formula	space group	case	functional	remark	result	lab value
LiAlS2 (lithium aluminum disulfide)	P3m1, #156	(11-20) slab, 9.4 Å thin film	PBE	doubtful: it includes the strain energy of another functional's geometry	surface energy 0.28 J/m2	-
Sc3In2N5	-	thin film exposing the (100) face, thickness ≈ 9 Å, indexed as {211} in the underlying cubic cell, Al substituted for the outermost Sc	PBE	-	electron affinity 4.32 eV	-
AlH3 (aluminium hydride)	Pnnm, #58	(0 1 0) slab, 11.1 Å thin film	LDA	doubtful: it includes the strain energy of another functional's geometry	surface energy 0.55 J/m2	-
TaIrCo2	P4/mmm	Pd substituting for Ir, 1 in 8	PBEsol	-	density of states within about 0.4 eV of the Fermi level 0.916 states/eV per atom	-
InAlPAs(11-20) slab	R3m, #160	6.2 Å thin film	PBE	-	electron affinity 4.74 eV	-
4H-Ag	P63/mmc	(10-10) surface, 9.9 Å film	PBEsol	-	mean distance to the nearest neighbour 2.832 Å; distance between the film's outermost nuclei 8.805 Å; shortest distance between two atoms 2.792 Å	-
Pt	Fm-3m	-	r2SCAN	doubtful: the average over energy may be far from the value at the Fermi level itself, and can even change the other way	density of states within about 0.4 eV of the Fermi level 1.469 states/eV per atom	-
ZrMoSe2Te2	P3m1, #156	Bi replacing Se (next to 3 Zr), substituted fraction x = 1/8	rev-vdW-DF2	-	density of states within about 0.4 eV of the Fermi level 0.487 states/eV per atom	-
Mg2Cu2SnSb(1 0 0) slab	Pmn2_1, #31	4.3 Å thin film	vdW-DF-cx	-	density of states within about 0.2 eV of the Fermi level 0.360 states/eV per atom	-
MgCdSe2(1 0 0) slab	Pmn2_1, #31	8.5 Å thin film	PBEsol	-	calculated band gap 2.00 eV	-
KBBF (KBe2BO3F2)	-	Ge replacing B, substituted fraction x = 1/4	PBE+D3	-	net spin moment of the cell 1 μB; largest spin moment on one atom 0.200 μB	-
Mg2Pb2SSe3	P1, #1	neutral Se antisite on the S site (next to 2 Mg and 4 Pb), 32-site supercell, all Δμ = 0 relative to the elemental phases	PET-OMat-S (machine-learned potential)	-	formation energy 0.11 eV	-
Au3In2Ga4	P-3m1, #164	Zn replacing Ga (10-fold site), 6.25% Zn doping	PBEsol	-	lattice constant a 4.421 Å; lattice constant c 10.79 Å; mean distance from the doped site to its 10 nearest neighbours 2.884 Å; change in volume per atom -0.349 %	-
ThPt2	Fd-3m, #227	neutral vacancy on the Th sublattice, Pt-rich limit, 24-atom supercell	PET-MAD-S 1.6 (machine-learned potential)	-	formation energy -3.39 eV	-
γ-gallium monoselenide	-	ultrathin sheet, N = 3 layers	PBE+D3(BJ)	-	ionization energy 5.27 eV	GaSe (P-6m2): ionisation energy = 5.4 eV (ultraviolet photoemission in ultrahigh vacuum)
BaSrZr2O6	Imm2, #44	-	PBEsol	-	formation energy -3.39 eV/atom	-
In2AlP3(0 1 0) slab	Cc, #9	7.0 Å thin film	HSE06@PBE	-	calculated smallest direct gap 2.248 eV	-
TaNbCo6	P-6m2	neutral O interstitial, 24-atom cell	r2SCAN	-	density of states within about 0.4 eV of the Fermi level 0.868 states/eV per atom	-
CdAs(0 0 1) slab	Pbca, #61	8.0 Å thin film	PBEsol	-	mean distance to the nearest neighbour 2.543 Å; distance between the film's outermost nuclei 5.890 Å; shortest distance between two atoms 2.474 Å	-
MgCdZnO3(0 1 0) slab	Cm, #8	8.3 Å thin film	r²SCAN+D3(BJ)	-	ionization energy 5.83 eV	-
RuO2 (ruthenium oxide)	Pa-3, #205	(1 1 0) slab, 6.8 Å thin film	PBE	doubtful: it includes the strain energy of another functional's geometry	surface energy 1.59 J/m2	-
TiSnS4	C2/m, #12	ultrathin sheet, 1L	r²SCAN+rVV10	doubtful: it includes the strain energy of another functional's geometry	formation energy -0.95 eV/atom	-
In2GaAl2P5	R3m, #160	-	revPBE+D3(BJ)	doubtful: it includes the strain energy of another functional's geometry	formation energy -0.34 eV/atom	-
Hf2TiZrO8	P-42m, #111	-	MS2	doubtful: the cell and its end members may not have kept one structure	energy of mixing from Hf3ZrO8 and Ti3ZrO8 in the P-42m structure -23.97 meV/atom	-